First-principles data

padmaite (PdBiSe) | r2SCAN | unit-cell parameter a: 6.497 Å [measured: a = 6.432 Å]
Ta$_{4}$GaP in P4/mcc, Pb on the Ga site, 1-in-4 replacement | r2SCAN | unit-cell parameter a: 6.192 Å | length of lattice vector c: 5.179 Å | average bond length at the dopant site (10 nearest neighbors): 2.786 Å | atomic volume change ΔΩ/Ω$_{0}$: 2.722 %
Ti$_{2}$CuAl in P3m1 | r2SCAN | unit-cell parameter a: 2.842 Å | length of lattice vector c: 17.64 Å
HgGaAlS$_{3}$Se in P1, Sb on the Hg site, 1-in-5 replacement | r2SCAN | unit-cell parameter a: 5.691 Å | b lattice parameter: 5.796 Å | length of lattice vector c: 6.472 Å | average bond length at the dopant site (4 nearest neighbors): 2.801 Å | atomic volume change ΔΩ/Ω$_{0}$: 2.217 %
Co$_{7}$Ni$_{2}$AgCu$_{2}$ in Cm | PBEsol | unit-cell parameter a: 12.76 Å | b lattice parameter: 3.513 Å | length of lattice vector c: 7.168 Å
hexagonal BaFeO$_{3}$, Eu on the Ba site (site 2 of 2), 1-in-6 replacement | PBEsol | unit-cell parameter a: 5.539 Å | length of lattice vector c: 13.50 Å | average bond length at the dopant site (12 nearest neighbors): 2.748 Å | atomic volume change ΔΩ/Ω$_{0}$: -1.740 %
BiAlB$_{2}$O$_{6}$ in C2, S on the O site (site 2 of 3), 1-in-24 replacement | PBEsol | unit-cell parameter a: 7.198 Å | b lattice parameter: 6.002 Å | length of lattice vector c: 6.992 Å | mean distance between the dopant and the closest atom: 1.819 Å | atomic volume change ΔΩ/Ω$_{0}$: 1.540 %
BaMgGa$_{4}$ in P6/mmm | r2SCAN | unit-cell parameter a: 4.553 Å | length of lattice vector c: 7.635 Å | theoretical density: 5.336 g cm⁻³ | ⟨d$_{NN}$⟩: 2.844 Å | average distance d$_{avg}$ from Ga to the 7 nearest atoms: 2.811 Å
YSc5InN7 in Cm, S substituting for N (site 3 of 7), 1 in 28 | r2SCAN | unit-cell parameter a: 10.30 Å | b lattice parameter: 4.615 Å | length of lattice vector c: 7.296 Å | average bond length at the dopant site (6 nearest neighbors): 2.482 Å | atomic volume change ΔΩ/Ω$_{0}$: 1.780 %
Nb$_{6}$RhAu in Pm$\bar{3}$ | r2SCAN | unit-cell parameter a: 5.181 Å
WMo$_{3}$Se$_{4}$Te$_{4}$ in Pmm2, Fe on the Mo site (site 3 of 3), 1-in-6 replacement | r²SCAN+rVV10 | unit-cell parameter a: 3.415 Å | b lattice parameter: 13.59 Å | length of lattice vector c: 5.970 Å | average bond length at the dopant site (6 nearest neighbors): 2.532 Å | atomic volume change ΔΩ/Ω$_{0}$: -0.835 %
Ba$_{2}$Zn$_{2}$O$_{2}$SeTe in P3m1 | HSE06 | unit-cell parameter a: 4.249 Å | length of lattice vector c: 12.57 Å | theoretical density: 5.440 g cm⁻³ | ⟨d$_{NN}$⟩: 2.247 Å | minimum distance between any two atoms: 1.891 Å
La$_{8}$Si$_{5}$As in I$\bar{4}$ | r2SCAN | unit-cell parameter a: 9.326 Å | length of lattice vector c: 9.321 Å
CaMg$_{6}$La in P$\bar{6}$m2, Ag on the Mg site (site 1 of 2), 1-in-36 replacement | r2SCAN (remark: doubtful: the cells may differ in a second way, such as a distortion that only some of them made, so their differences needn't come from the stated change) | unit-cell parameter a: 7.023 Å | length of lattice vector c: 5.145 Å | average bond length at the dopant site (12 nearest neighbors): 3.368 Å | atomic volume change ΔΩ/Ω$_{0}$: -0.546 %
TiCuSn4 in P4/mcc | r2SCAN | unit-cell parameter a: 6.844 Å | length of lattice vector c: 5.398 Å
In$_{2}$Al$_{3}$As$_{4}$Sb in I$\bar{4}$m2, Sn on the As site (site 2 of 2), 1-in-12 replacement | r2SCAN | unit-cell parameter a: 4.210 Å | length of lattice vector c: 30.18 Å | average bond length at the dopant site (4 nearest neighbors): 2.697 Å | atomic volume change ΔΩ/Ω$_{0}$: 1.822 %
PtTe in R$\bar{3}$m, Sn on the Te site, 1-in-14 replacement | r²SCAN+D3(BJ) | unit-cell parameter a: 3.961 Å | length of lattice vector c: 20.03 Å | average bond length at the dopant site (3 nearest neighbors): 2.640 Å | atomic volume change ΔΩ/Ω$_{0}$: -0.503 %
In$_{2}$Ga$_{3}$P$_{2}$Sb$_{3}$ in Cm | r2SCAN | unit-cell parameter a: 14.13 Å | b lattice parameter: 4.264 Å | length of lattice vector c: 10.38 Å
ceria (CeO$_{2}$) in Fm$\bar{3}$m | HSE06 | unit-cell parameter a: 5.394 Å | theoretical density: 7.282 g cm⁻³ | ⟨d$_{NN}$⟩: 2.336 Å | minimum distance between any two atoms: 2.336 Å [measured: a = 5.411 Å (cerianite), density 7.3 g/cm³ (given as specific gravity)]
Hf3Si2 in P4/mbm, Cd substituting for Hf (6-fold site), 1 in 18 | r2SCAN | unit-cell parameter a: 6.983 Å | length of lattice vector c: 3.702 Å | average bond length at the dopant site (6 nearest neighbors): 2.855 Å | atomic volume change ΔΩ/Ω$_{0}$: 0.655 %
Cu2C3S3 in P-1, Cd substituting for Cu (site 3 of 3), 1 in 8 | r2SCAN | unit-cell parameter a: 3.993 Å | b lattice parameter: 8.184 Å | length of lattice vector c: 8.404 Å | average bond length at the dopant site (3 nearest neighbors): 2.560 Å | atomic volume change ΔΩ/Ω$_{0}$: 3.164 %
LaMn$_{2}$BSi$_{2}$ in P4/mmm, N on the B site, 1-in-4 replacement | r2SCAN (remark: doubtful: the cells may be in different spin or electronic states, so their differences needn't come from the stated change) | unit-cell parameter a: 4.121 Å | length of lattice vector c: 5.503 Å | average bond length at the dopant site (4 nearest neighbors): 2.025 Å | atomic volume change ΔΩ/Ω$_{0}$: 6.516 %
V14WMo in Cmmm | r2SCAN | unit-cell parameter a: 6.022 Å | b lattice parameter: 8.484 Å | length of lattice vector c: 8.489 Å
La$_{6}$AlTe$_{2}$ in P$\bar{6}$2m | r2SCAN | unit-cell parameter a: 8.745 Å | length of lattice vector c: 4.423 Å | theoretical density: 6.324 g cm⁻³ | ⟨d$_{NN}$⟩: 3.263 Å | minimum distance between any two atoms: 3.098 Å